Simulation summary

K₄ZnP₂ (R-3m, no. 166); r2SCAN; volume 34.1 Å^3/atom; vs observed: volume 34.53 Å³/atom (diffraction)